DFT results

HfP₂S₆ (R3), (0001) surface; r2SCAN+rVV10; ionization potential (semilocal DFT): 6.71 eV; electron affinity χ from a semilocal functional: 4.50 eV
Cs2KYBr6:Cr³⁺ at 1 GPa; our DFT code and PySCF (cRPA); E(²E): 1.220 eV; ⁴A_2 → ⁴T_2 absorption energy: 0.9941 eV; Stokes shift of the quartet T2 excited state: 0.171 eV; luminescence photon energy ħω_em: 0.8227 eV
Br₂F₄Pb₃ (P3̄m1); r2SCAN+rVV10; cell volume per atom: 22.8 Å3/atom
AlBa₃BiO₃ (P2₁/m); r2SCAN; E_form: -2.54 eV per atom
Ca₂MnNiO₆ (R3); r2SCAN+U; calculated density: 4.24 g/cm³; E_hull (compound itself excluded from the hull): 87 meV/atom
RbCoO2 (I-42d); r2SCAN+U; magnetic moment: 0.00 μB/atom
lithium-doped ZnTe containing 3 mol% MgTe, with a dopant concentration of 10^18.3 cm⁻³, after growth in 10^0 bar of hydrogen at 500 °C and anion share 0.55 followed by annealing at 450 °C; our DFT code (r2SCAN); supersaturation Δμ: -0.236 eV
MoC on 1.8 nm HfO2 and 0.7 nm SiO2, cap plane with 2 Al, oxygen plane with 3 vacant, contact plane with 4 vacant; our DFT code (PBE); threshold gate voltage: 0.869 V; log₁₀ of the gate current density Jg: -9.11 A/cm²; sheet carrier concentration in the channel: 0.00125 10¹²/cm²; effective WF: 5.07 eV; work of separation (WoS): 5.72 J/m²
CaLi (Pm3̄m); PBE; calculated band gap Eg: 0.00 eV
BaGe₃LaLi₂ (Cmcm); PBE; cell volume per atom: 23.9 Å3/atom
GaAs, doped with 10^20.65 cm⁻³ Be, grown at 900 °C with anion share 0.7; HSE (33% exact exchange) defect energies in mass action; common logarithm of the number of holes per cubic centimeter: 20.42; supersaturation Δμ: 0.308 eV
CaCsF₇Zr (Cmcm); PBE0; cell volume per atom: 17.2 Å3/atom
chalcopyrite cadmium silicon arsenide; HSE06; calculated band gap Eg: 1.51 eV [measured: band gap 1.55 eV]
LaPdSi₃ (I4mm), (1 1 2) surface; r2SCAN; surface formation energy: 1.11 J/m²
MgZr (P3̄m1), face: (0 0 1); a learned potential, on slabs that it relaxed and DFT didn't; area-weighted surface energy of the Wulff shape (MLIP-relaxed slabs, no DFT relaxation): 1.13 J/m²; percentage area of the dominant form in the equilibrium habit, from slabs optimised with a machine-learned interatomic potential and not DFT: 34 %; equilibrium morphology flatness from MLFF-optimised slabs without DFT re-optimisation: 1.5; equilibrium morphology elongation (slabs optimised with an ML potential, not with DFT): 1; sphericity Ψ of the Wulff construction from slabs optimized with a machine-learned interatomic potential and not with DFT: 0.91; area fraction of {001} facets in the Wulff shape (MLIP-relaxed slabs, no DFT relaxation): 34 %
half-Heusler HfPtGe (F-43m); r2SCAN+rVV10; E_form: -1.06 eV per atom
zinc diphosphate (P2₁/c); r2SCAN; E_form: -2.18 eV per atom [measured: Zn2P2O7 (C2/c): formation enthalpy -600 kcal/mol, or -2.365 eV/atom (single crystal, 298.15 K)]
PaRu3 (Pm-3m); PBE; calculated band gap Eg: 0.00 eV
crystal of GaAs with zinc doping of 10^17.85 per cm³, thermally annealed at 400 °C following 600 °C growth at anion share 0.38 under hydrogen at 10^−1 bar; VASP (PBEsol with hybrid band edges); common logarithm of the number of holes per cubic centimeter: 17.78; supersaturation Δμ: -0.488 eV
Sn2Sb2O3F12 (R-3c); HSE06+D3; cell volume per atom: 13.1 Å3/atom
B₄Ru₄Sc (I4₁/acd); r2SCAN; calculated density: 8.13 g/cm³; E_hull (compound itself excluded from the hull): 61 meV/atom; cohesive energy: 6.50 eV per atom; DOS(EF): 0.80 per eV per atom
thorium oxysulfide (P4/nmm); HSE06; magnetic moment: 0.00 μB/atom
AuMoTa₂ (Fm3̄m), (1 1 1) surface; r2SCAN+rVV10; vacuum work function: 4.26 eV
Ba₂Ga₃GeNi₂ (Cm), (2 0 1̄) surface, NSP calculation; r2SCAN; surface formation energy: 0.88 J/m²